Simulation summary

With revPBE+D3(BJ), we obtain for an atomically thin sheet of AsPSe2Te (uniaxial ΔL/L0 = +6% along the in-plane direction orthogonal to a shortest lattice vector) a computed band gap of 0.00 eV.
With HSE06@PBE, we obtain for BaSrHfZrO6 (R-3m) a computed smallest direct gap of 5.277 eV.
With DFT (LDA), we obtain for 2H-GeSi a shear modulus (Hill average) of 62.04 GPa, a Young's modulus (Hill average) of 150.0 GPa, an elastic constant C11 of 179.4 GPa, an elastic constant C12 of 46.64 GPa and an elastic constant C13 of 29.29 GPa.
Calculations on CoAgZn2 (P4/mmm) (-0.5% biaxial strain in the (001) plane) with WC (remark: doubtful) yield a density of states within about 0.2 eV of the Fermi level of 0.543 states/eV per atom.
When S2W (R3m) is measured, the optical gap is 2.07 eV (3R). With GW (G0W0@PBE), we obtain for 3R-S2W a computed band gap of 1.44 eV.
With SevenNet-0 (machine-learned potential), we obtain for BaO6Ru2Sr (Imm2, No. 44) a shear modulus (Hill average) of 33.70 GPa and a Young's modulus (Hill average) of 93.75 GPa.
Calculations on Ge2N8Si3Sn (Pm, No. 6) with PET-OMat-S (machine-learned potential) yield a shear modulus (Hill average) of 80.35 GPa and a Young's modulus (Hill average) of 204.6 GPa.
As measured, BeTe (F-43m) has a highest zone-centre phonon of 461 cm⁻¹ (film, Raman scattering). Calculations on wurtzite BeTe (P63mc) with DFT-PBE (remark: without LO-TO splitting) yield a highest zone-center phonon frequency of 494 cm-1.
Calculations on MgHgSeTe (Pmm2) with WC yield a hole mass (harmonic mean over directions) of 0.130 m_e.
With RPBE, we obtain for AuCeSn (P63mc, No. 186) (+2% strain applied along the [0001] axis) a net magnetic moment of 0.33 μB/atom.
With PET-MAD-S 1.6 (machine-learned potential), we obtain for an atomically thin sheet of InS a mean in-plane Young's modulus of the sheet of 56.14 N/m.
Calculations on LiAg2MnO3 (P42/mnm) with PBE+U yield a largest spin moment on one atom of 3.830 μB.
Measurements on Li8O6Si (P63cm) find a = 5.424, c = 10.626 Å (diffraction). With DFT-PBEsol, we obtain for Li8O6Si (P63cm, No. 185) a lattice constant a of 5.399 Å, a lattice constant c of 10.62 Å, a density of 2.226 g/cm³, a mean distance to the nearest neighbour of 1.841 Å, a shortest distance from O to its first shell of neighbours of 1.642 Å and a longest distance from O to its first shell of neighbours of 2.036 Å.
With PBE0@PBE, we obtain for HfO4Zr (Pmmn, No. 59) (biaxial ε∥ = +0.75%, (001) plane) a computed band gap of 6.86 eV.
Calculations on Mn8SiZr3 (P3m1, No. 156) (ferromagnetically ordered) with rSCAN yield a net magnetic moment of 0.54 μB/atom.
Calculations on TiPdPt2Si3Ge (Pm) (-0.75% uniaxial strain along [001]) with DFT-PBEsol yield a longest distance from Pd to its first shell of neighbours of 3.008 Å and a mean transverse strain of 0.295 %.
Calculations on C5GeSi4 (I-4m2, No. 119) with PBE0 yield a computed smallest direct gap of 3.177 eV.
Calculations on InGaAl2O6 (R3) (R3 order with 88% unlike pairs) with DFT-PBEsol yield a volume of 9.8 Å³/atom.
With DFT (LDA), we obtain for HgP2Rb4 (R-3m, No. 166) a computed smallest direct gap of 0.801 eV.
In the lab, F2Pb (Fm-3m) shows a band gap of 5.0 eV (cubic). With DFT-PBE, we obtain for cubic F2Pb a computed band gap of 4.42 eV.
With DFT-PBE, we obtain for Hg8PdV3 (P4/mmm, No. 123) (keeping the V3PdZn8 lattice) a net magnetic moment of 0.09 μB/atom.
Calculations on BiO2ScTe (I4mm, No. 107) (biaxial ε∥ = -1%, (110) plane) with DFT-PBEsol (remark: without LO-TO splitting) yield a highest zone-center phonon frequency of 491 cm-1.
Measurements on Se2Ta (P63/mmc) find a plasma energy of 0.746 eV (along c, from the spectral weight below 2,000 cm⁻¹, by infrared reflectivity, on a single crystal). Calculations on 3R-Se2Ta (R3m, No. 160) with PBE+D3(BJ) yield a density of states within about 0.2 eV of the Fermi level of 0.782 states/eV per atom, a mean Fermi velocity of 2.765 10⁵ m/s, a Drude plasma energy (mean over directions) of 2.935 eV, a Drude plasma energy (in the basal plane) of 3.471 eV, a Drude plasma energy (along c) of 1.319 eV and a resistivity times mean free path, ρλ (mean over directions) of 16.84 10⁻¹⁶ Ω m².
Calculations on InNPTl (R3m, No. 160) (6 GPa) with DFT-PBEsol (remark: doubtful) yield a mean Fermi velocity of 4.084 10⁵ m/s.
Calculations on CSi3 (P-4m2, No. 115) (+3.6% biaxial strain in (001), no Poisson relaxation) with DFT (LDA) yield a density of states within about 0.2 eV of the Fermi level of 0.093 states/eV per atom, an energy relative to the unstrained cell of 30.41 meV/atom and a mean in-plane stress, positive in tension of 9.250 GPa.
Calculations on AsGaP2Se6 (P21, No. 4) with DFT-PBEsol yield a volume of 23.7 Å³/atom.
Calculations on CdGeAs2 (Aem2) (-0.8% biaxial strain in the (100) plane) with DFT-PBEsol yield an energy relative to the unstrained cell of 1.176 meV/atom and a mean in-plane stress, positive in tension of -0.885 GPa.
With SCAN, we obtain for an atomically thin sheet of AsMn2PS6 (+6% equibiaxial in-plane strain) a largest spin moment on one atom of 4.130 μB.
Calculations on SeTeZn2 (Pmn21, No. 31) with DFT-PBEsol yield a lowest optical phonon at the zone centre (negative if imaginary) of 42.35 cm⁻¹.
With vdW-DF, we obtain for Al2Ga5O12Y (R3, No. 146) a mean electron effective mass of 0.31 m_e.
With DFT (LDA), we obtain for Fe2TiV (P4/mmm, No. 123) (+2.4% strain applied along the [001] axis) a density of states within about 0.2 eV of the Fermi level of 1.074 states/eV per atom, a mean Fermi velocity of 2.197 10⁵ m/s, a spin polarisation near the Fermi level of 35.07 % and a largest spin moment on one atom of 0.348 μB.
Calculations on BaO3Ti (Amm2, No. 38) (5 GPa) with DFT-PBEsol yield a longest distance from Ba to its first shell of neighbours of 2.839 Å and a change in volume of -3.414 %.